First-principles data

| Compound | Symmetry | System | Theory | Remark | Result | observed |
|---|---|---|---|---|---|---|
| PbGeF8 | C2/m | - | PET-MAD-S 1.6+D3(BJ) (machine-learned potential) | - | shear modulus (VRH average) 36.34 GPa; E_Hill 86.31 GPa; isotropic Poisson ratio (VRH) 0.188 | - |
| MgCdSn2Se4 | Cmmm, orthorhombic | +1.6% axial strain along [001] at fixed cross-section | DFT-PBE | - | mean distance to the closest neighbouring atom 2.906 Å; shortest Mg–X distance (X in the first shell) 2.854 Å; longest Mg–X distance (X = first-shell neighbor) 2.912 Å | - |
| PbVNAs | P3m1, trigonal | - | DFT (LDA) | - | magnetic moment 0.22 Bohr magnetons per atom | - |
| InGaTe2 | I222 | +2.4% biaxial strain in the (001) plane | DFT-PBEsol | - | a-axis length 6.993 Å; unit-cell parameter b 8.301 Å; c lattice constant 8.005 Å; mass per unit volume 6.286 g cm⁻³; mean distance to the closest neighbouring atom 2.877 Å; shortest In–X distance (X in the first shell) 2.822 Å | - |
| TiMoN2 | P-6m2, hexagonal | (0001) biaxial strain, ε = +1% | CHGNet 0.3.0 (machine-learned potential) | - | cell volume per atom 10.1 A^3/atom | - |
| SrCaCd2O4 | P4/mmm, tetragonal | - | DFT-PBEsol | - | a-axis length 4.291 Å; c lattice constant 6.489 Å; mass per unit volume 5.788 g cm⁻³; mean distance to the closest neighbouring atom 2.282 Å | - |
| W4Se5Te3 | P3m1, trigonal | uniaxial [1-100] strain of -1% | PBE+D3(BJ) | - | a-axis length 3.330 Å; c lattice constant 26.32 Å; mass per unit volume 9.885 g cm⁻³; mean distance to the closest neighbouring atom 2.591 Å; shortest Te–X distance (X in the first shell) 2.694 Å; longest Te–X distance (X = first-shell neighbor) 2.708 Å | - |
| W3S5Se | - | two-dimensional crystal, +2.25% uniaxial strain along the shortest lattice vector, other dimensions fixed | DFT-r2SCAN | doubtful | direction-averaged hole mass mh (harmonic mean) 1.890 mₑ | - |
| TiGe3O8 | C2/m, monoclinic | (010) biaxial strain, ε = +1% | DFT-r2SCAN | - | electron effective mass m* 1.32 mₑ | - |
| GeSn3O8 | Immm, orthorhombic | - | r2SCAN+rVV10 | - | calculated Eg 1.69 eV | - |
| manganese dibromide | R-3m, rhombohedral | - | LDA (VWN) | not the ground state | calculated Eg 1.05 eV | MnBr2 (P-3m1): band gap 4.4 eV (film, 1 layer, 1.7 K, scanning tunnelling spectroscopy) |
| Mn3Al | I4/mmm | - | DFT-r2SCAN | - | density of states N(E) averaged over approximately EF ± 0.2 eV 0.649 states/eV per atom; mean carrier speed at the Fermi energy 3.193 10⁵ m/s; electron spin polarization in an energy window around EF -52.99 %; max. atomic spin moment ms 3.296 Bohr magnetons | - |